DFT results

formula & symmetry & system & measured & method & remark & result \\
\hline
CdSnO$_{2}$ & P4mm & at p = 1 GPa & - & LDA & - & calculated minimum direct energy gap 0.944 eV \\
In3GaP3Sb & Pm & +1% uniaxial strain along [010], other dimensions held & - & PBE & - & calculated E$_{gap}$ 0.00 eV \\
2H-AgGaO$_{2}$ & - & biaxial ε$_{∥}$ = -1.2%, (0001) plane & unstrained AgGaO2 (3-layer polytype, R-3m): highest zone-centre phonon 674 cm⁻¹ (powder, Raman) & PET-MAD-S 1.6+D3(BJ) (machine-learned potential) & without LO-TO splitting & ω$_{max}$(Γ) 694 1/cm \\
MoWTe$_{4}$ & P$\bar{6}$m2 & - & - & r²SCAN+rVV10 & - & calculated minimum direct energy gap 1.005 eV \\
FO$_2$RbS & P2$_1$/m, monoclinic & +2% biaxial strain in the (001) plane & FO2RbS (P21/m): a = 7.175, b = 5.859, c = 4.842 Å (on the paper's own axes) & PBEsol & - & cell length a 4.820 Å; b 6.047 Å; length of lattice vector c 7.067 Å; volumetric mass density 2.844 g/cc; average distance from each atom to its closest neighbor 1.829 Å; distance from sulfur to the closest atom in its first coordination shell 1.478 Å \\
Mo$_{5}$Cr$_{2}$ & Fmmm & - & - & PBE & - & DOS near E$_{F}$ (about ±0.2 eV) 0.734 states/eV per atom \\
hexagonal GaP & - & - & GaP (F-43m): volume 20.24 Å³/atom (diffraction) & PET-OMat-S (machine-learned potential) & - & volume per atom 20.9 A^3/atom \\
Pt$_{5}$SSe$_{6}$Te$_{3}$ & P3m1 & - & - & rev-vdW-DF2 & - & DOS near E$_{F}$ (about ±0.4 eV) 0.362 states/eV per atom \\
Mn5Rh8C4 & Amm2 & - & - & PBE & - & volume per atom 12.3 A^3/atom \\
ZrTiO$_{4}$ & P$\bar{4}$m2 & at p = 2 GPa & - & PBEsol & - & volume per atom 10.3 A^3/atom \\
GdGa & Cmcm & - & - & PBEsol & - & longest Gd bond length in the first coordination shell 3.162 Å \\
MgPb$_{2}$S$_{2}$Se & Imm2 & biaxial ε$_{∥}$ = +1%, (100) plane & - & PBE & - & cell length a 4.019 Å; b 6.024 Å; length of lattice vector c 12.64 Å; volumetric mass density 6.316 g/cc; average distance from each atom to its closest neighbor 2.779 Å; distance from lead to the closest atom in its first coordination shell 2.881 Å \\
HfSeS & P$\bar{3}$m1 & biaxial ε$_{∥}$ = -1.5%, (0001) plane & - & PBE+D3(BJ) & - & lowest zone-center optical phonon frequency (negative if imaginary) 17.60 1/cm \\
Mg$_{3}$P$_{2}$ & Pn$\bar{3}$m & biaxial ε$_{∥}$ = -1.5%, (111) plane & unstrained Mg3P2 (Pn-3m): volume 20.75 Å³/atom (diffraction) & PBE & - & volume per atom 21.3 A^3/atom \\
SnSi$_{5}$Ge$_{6}$ & Cm & - & - & r2SCAN & - & volume per atom 22.4 A^3/atom \\
ZnTe & P6422 & - & ZnTe (zinc blende, F-43m): highest zone-centre phonon 177 cm⁻¹ (single crystal, 300 K, off-resonance Raman) & PBEsol & without LO-TO splitting & ω$_{max}$(Γ) 203 1/cm \\
ZnCdS$_{2}$ & P4/mmm & - & - & PET-MAD-S 1.6 (machine-learned potential) & - & formation energy per atom -0.67 eV atom⁻¹ \\
AlVO4 & I41/a & - & - & PBEsol & - & hole effective mass m$_{h}$* harmonically averaged over directions 1.440 m_e \\
Sc$_{4}$AlN$_{5}$ & C2/m & - & - & PBE & - & lowest zone-center optical phonon frequency (negative if imaginary) 189.2 1/cm \\
Pb$_{2}$HfTiO$_{6}$ & I4mm & - & - & PBE & - & volumetric mass density 8.824 g/cc; average distance from each atom to its closest neighbor 2.057 Å; cell length a 5.697 Å; length of lattice vector c 8.543 Å; avg. NN distance at the Hf site (5 neighbors) 2.060 Å \\
LaY$_{3}$O$_{6}$ & P3m1 & - & - & AM05 & - & electron band mass 0.94 m_e \\
TaZrTi$_{2}$Si$_{4}$ & Pmmm & - & - & PET-MAD-S 1.6 (machine-learned potential) & - & volume per atom 15.7 A^3/atom \\
WMoS4 & - & sheet, +0.5% biaxial strain in its plane & - & HSE06@PBE & - & calculated E$_{gap}$ 2.21 eV \\
MgZn$_{3}$O$_{4}$ & Cm & - & MgZn3O4 (alloy, P63mc): band gap 3.83 eV (film, optical absorption) & PBE & - & calculated E$_{gap}$ 1.32 eV \\
Mo$_{2}$Se$_{2}$TeS & - & atomically thin sheet, +3% equibiaxial in-plane strain & - & PBE & - & electron work function 5.14 eV \\
HfTiZr2O8 & P-42m & +1.5% uniaxial strain along [001] & - & PBE & - & cell length a 5.078 Å; length of lattice vector c 5.165 Å; volumetric mass density 6.692 g/cc; average distance from each atom to its closest neighbor 2.009 Å; distance from oxygen to the closest atom in its first coordination shell 1.871 Å; mean transverse strain ε$_{trans}$ -0.442 % \\
PdCo$_{5}$ & P$\bar{6}$m2 & - & - & LDA (VWN) & - & DOS near E$_{F}$ (about ±0.2 eV) 0.950 states/eV per atom; spin polarization near the Fermi level -63.46 %; largest local spin magnetic moment μ$_{spin}$ 1.764 Bohr magnetons \\
GeSi$_{3}$O$_{8}$ & Cmmm & biaxial ε$_{∥}$ = +0.8%, (001) plane & - & PBEsol & - & hole effective mass m$_{h}$* harmonically averaged over directions 1.294 m_e; energy relative to the unstrained structure 1.534 meV atom⁻¹; mean in-plane stress σ$_{∥}$ (positive = tensile) 3.605 GPa \\
Ta$_{3}$GeO$_{8}$ & I$\bar{4}$2m & - & - & PBE & doubtful & DOS near E$_{F}$ (about ±0.4 eV) 0.331 states/eV per atom \\
BaPbGe$_{2}$O$_{6}$ & P4/mmm & - & - & MACE-MPA-0 (machine-learned potential) & - & lowest zone-center optical phonon frequency (negative if imaginary) 36.31 1/cm \\
wurtzite InN & P63mc & +3% biaxial strain in the (0001) plane & InN (F-43m): highest zone-centre phonon 457 cm⁻¹ (film, Raman scattering) & PW91 & without LO-TO splitting & ω$_{max}$(Γ) 523 1/cm \\
MnS & Cmc2$_{1}$ & uniaxial strain ε = +1.5% along [100] & - & r2SCAN & - & total magnetic moment per atom 0.00 μB per atom \\